First-principles data

Calculations on intermetallic Cr$_{3}$Fe$_{3}$Ir$_{2}$ [P$\bar{6}$m2] with SevenNet-l3i5 (machine-learned potential) yield a G$_{H}$ of 36.63 GPa, a modulus of elasticity (Hill average) of 102.5 GPa, a C11 of 238.2 GPa, a C12 of 182.4 GPa, a C13 of 121.5 GPa and a C33 of 224.7 GPa.

Calculations on KCd4La [F-43m] with PET-MAD-S 1.6 (machine-learned potential) yield a G$_{H}$ of 21.38 GPa, a modulus of elasticity (Hill average) of 54.46 GPa, a C11 of 70.48 GPa, a C12 of 24.92 GPa and a C44 of 20.49 GPa.

Calculations on cubic cesium lead tribromide [Pm$\bar{3}$m] with DFT (PBEsol) yield a G$_{H}$ of 8.73 GPa, a modulus of elasticity (Hill average) of 23.02 GPa, a C11 of 51.78 GPa, a C12 of 5.77 GPa and a C44 of 3.94 GPa. When CsPbBr3 (Pm-3m) is measured, the C44 is 2.45 GPa (at 420 K, by inelastic neutron scattering, on a single crystal). When CsPbBr3 (Pnma) is measured, the Young's modulus is 15.8 GPa.

Calculations on intermetallic MnCoPt$_{2}$ [Pmmm] with PET-OMat-S (machine-learned potential) yield a G$_{H}$ of 122.5 GPa and a modulus of elasticity (Hill average) of 308.7 GPa.

With PET-OMat-S+D3(BJ) (machine-learned potential), we obtain for Al6Se5S [Cm] a G$_{H}$ of 17.01 GPa and a modulus of elasticity (Hill average) of 42.52 GPa.

Calculations on rock-salt gallium(III) nitride [Fm$\bar{3}$m] with DFT (PBEsol) yield a G$_{H}$ of 153.5 GPa, a modulus of elasticity (Hill average) of 377.2 GPa, a C11 of 354.9 GPa, a C12 of 170.0 GPa and a C44 of 215.6 GPa. As measured, GaN (P63mc) has a shear modulus of 120 GPa (isotropic average) and a Young's modulus of 295 GPa (nanoindentation).

With DFT (PBE), we obtain for α-CsPbI3 [Pm-3m] a G$_{H}$ of 6.58 GPa, a modulus of elasticity (Hill average) of 17.20 GPa, a C11 of 35.02 GPa, a C12 of 4.70 GPa and a C44 of 3.47 GPa.

Calculations on Ta2P3 [Pnma] with PET-OMAD-S (machine-learned potential) yield a G$_{H}$ of 75.53 GPa, a modulus of elasticity (Hill average) of 196.6 GPa, a Voigt-Reuss-Hill Poisson ratio ν$_{VRH}$ of 0.301, a polycrystalline longitudinal elastic wave velocity v$_{l}$ of 5.224 km s⁻¹, a polycrystalline shear wave velocity of 2.787 km s⁻¹ and a θ$_{D}$^el of 371.5 K.